Simulation summary

compound & space group & system & method & remark & result & measured \\
\hline
SnTiO3 & P21/m & - & SevenNet-l3i5 (machine-learned potential) & without LO-TO splitting & highest zone-center phonon frequency 746 cm⁻¹ & SnTiO3 (R-3): highest zone-centre phonon 706 cm⁻¹ (powder, 300 K, Raman) \\
Ag4SnSb & P4/mmm & (110) surface, 7.8 Å film & HSE06 & - & work function 4.5 eV & - \\
YRhGa & Pnma & (010) face, film thickness 6.4 Å & SG4 & - & work function 3.5 eV & - \\
MgCdZn$_{3}$Te$_{5}$ & R3m & (11$\bar{2}$0) face, film thickness 8.8 Å & HSE06 & - & ionization potential 5.9 eV & - \\